## Mo2S5Se3W2 [Cm], +6.75% shear, axes [001] and [010]
LDA results
theoretical E_gap: 0.75 eV

## CGeSiSn [Pmm2], pressurized to 5 GPa
GGA-PBEsol results
theoretical E_gap: 0.00 eV

## S2SeZn3 [Cm], [100] axis strained uniaxially by -0.8%
Stillinger-Weber (force field) results
strain energy: 0.393 meV per atom
uniaxial stress (tension positive): -0.737 GPa

## Ge3Pb2Sn [I-4m2], (001) plane strained biaxially by +0.75%
GGA-PBE results
(001) out-of-plane strain: -0.800 %

## HfSSe, 2D sheet, biaxial strain ε_∥ = +2.25%
GGA-PBE results
lowest zone-center optical phonon frequency (negative if imaginary): 101.8 cm-1

## Pb3STe2 [I4/mmm]
MACE-MPA-0 (machine-learned potential) results
G_VRH: 19.70 GPa
aggregate Young's modulus Y (VRH): 50.47 GPa
elastic tensor component C11: 62.96 GPa
elastic tensor component C12: 36.26 GPa
elastic tensor component C13: 14.14 GPa
elastic tensor component C33: 90.33 GPa

## O4SiSn [C2]
LDA results
remark: doubtful
hole effective mass m_h* harmonically averaged over directions: 4.591 m0

## CaPtCdSn [Amm2]
MACE-MPA-0 (machine-learned potential) results
G_VRH: 24.95 GPa
aggregate Young's modulus Y (VRH): 66.05 GPa

## C6Ta2VW3 [Cm]
WC results
average DOS within approximately ±0.4 eV of the Fermi level: 0.531 states/eV per atom

## tellurium trioxide [R-3c], (0001) plane strained biaxially by -3%
GGA-PBEsol results
lowest zone-center optical phonon frequency (negative if imaginary): 193.7 cm-1
direction-averaged optical dielectric constant: 5.295
directionally averaged long-wavelength refractive index: 2.301

## CaO3Ta [Pm-3m]
MACE-MPA-0 (machine-learned potential) results
lowest zone-center optical phonon frequency (negative if imaginary): -125.2 cm-1

## GeO4Si [Imm2], pressurized to 7.5 GPa
r²SCAN results
average volume per atom: 15.6 Å3/atom

## MgZn2-type Ru2Sc, (10-10) plane strained biaxially by +0.75%
r²SCAN results
average volume per atom: 16.3 Å3/atom

## Cd4S3Te [P-43m], [111] axis strained uniaxially by +1.6%
Stillinger-Weber (force field) results
lowest zone-center optical phonon frequency (negative if imaginary): 102.0 cm-1

## andalusite (Al2O5Si), [001] axis strained uniaxially by +1.5%
MACE-MPA-0+D3(BJ) (machine-learned potential) results
average volume per atom: 10.9 Å3/atom
experiment: unstrained Al2O5Si (Pnnm): volume 10.71 Å³/atom (295 K, diffraction)

## Ga2MoSc [Pmm2], (001) plane strained biaxially by +1%
GGA-PBE results
average volume per atom: 17.6 Å3/atom

## niobium(IV) carbide [Fm-3m], same cell size and shape as HfC
PET-OMAD-S (machine-learned potential) results
G_VRH: 104.7 GPa
aggregate Young's modulus Y (VRH): 265.6 GPa
elastic tensor component C11: 343.1 GPa
elastic tensor component C12: 115.1 GPa
elastic tensor component C44: 98.93 GPa
ν (Hill average): 0.268
experiment: unstrained NbC (B1, Fm-3m): shear modulus 188 GPa (300 K); unstrained NbC (Fm-3m): Young's modulus 580 GPa, Poisson's ratio 0.22 (298 K); unstrained NbC (rock salt, Fm-3m): C11 620 GPa (single crystal), C12 200 GPa (single crystal), C44 150 GPa (single crystal)

## trigonal Se [P3121]
GGA-PBE results
remark: doubtful
average volume per atom: 28.9 Å3/atom
experiment: volume 27.10 Å³/atom (diffraction)

## cubic perovskite sodium tantalum oxide
GGA-PBE results
E_form: -2.65 eV/atom
experiment: NaTaO3 (orthorhombic perovskite, Pnma): formation enthalpy -1378 kJ/mol (powder, 298 K, oxide melt solution calorimetry with thermochemical cycle)

## Bi3Sb5 [R3m]
SevenNet-l3i5 (machine-learned potential) results
E_form: -0.01 eV/atom

## B8Fe3V7 [P6/mmm]
GGA-PBE results
average volume per atom: 9.2 Å3/atom

## AlCe2FeO6 [P4/mmm]
PET-OMat-S (machine-learned potential) results
average volume per atom: 11.4 Å3/atom

## Co6PtNi [P4/mmm]
GGA-PBEsol results
net magnetic moment μ: 1.37 μ_B/atom

## Ti [Im-3m]
GGA-PBE results
average volume per atom: 17.3 Å3/atom
experiment: volume 17.68 Å³/atom (298 K, diffraction)

## cubic titania [Fm-3m]
MACE-MPA-0 (machine-learned potential) results
average volume per atom: 9.4 Å3/atom
experiment: TiO2 (P42/mnm): volume 10.39 Å³/atom (diffraction)

## caesium cadmium bromide [Pm-3m], same cell size and shape as CsPbBr3
MACE-MPA-0 (machine-learned potential) results
incompressibility: 10 GPa

## Hf2CrN3 [P-3m1]
SevenNet-l3i5 (machine-learned potential) results
incompressibility: 308 GPa

## Bi2Al4O9 [Pbam], -1% uniaxial strain along [010]
GGA-PBE results
hole effective mass m_h* harmonically averaged over directions: 2.228 m0
strain energy: 0.558 meV per atom
uniaxial stress (tension positive): -1.427 GPa

## Ge4HfN8Si [R3m]
LDA results
electron effective mass: 0.46 m0

## low quartz (silicon dioxide), +2% [11-20] uniaxial strain, lateral dimensions fixed
GGA-PBE results
electron effective mass: 0.59 m0
experiment: SiO2 (amorphous): electron mass 0.5 m_e (film, tunnelling effective mass, thermally grown thin oxide, Fowler-Nordheim tunnelling)

## titanium(IV) sulfide [P-3m1], (0001) plane strained biaxially by -1.2%
r2SCAN+rVV10 results
remark: without LO-TO splitting
highest Γ-point phonon frequency: 392 cm-1

## C15 Laves phase BaPd2 [Fd-3m], (001) plane strained biaxially by +2.4%
r²SCAN results
strain energy: 5.752 meV per atom
mean biaxial stress (tension positive): 1.847 GPa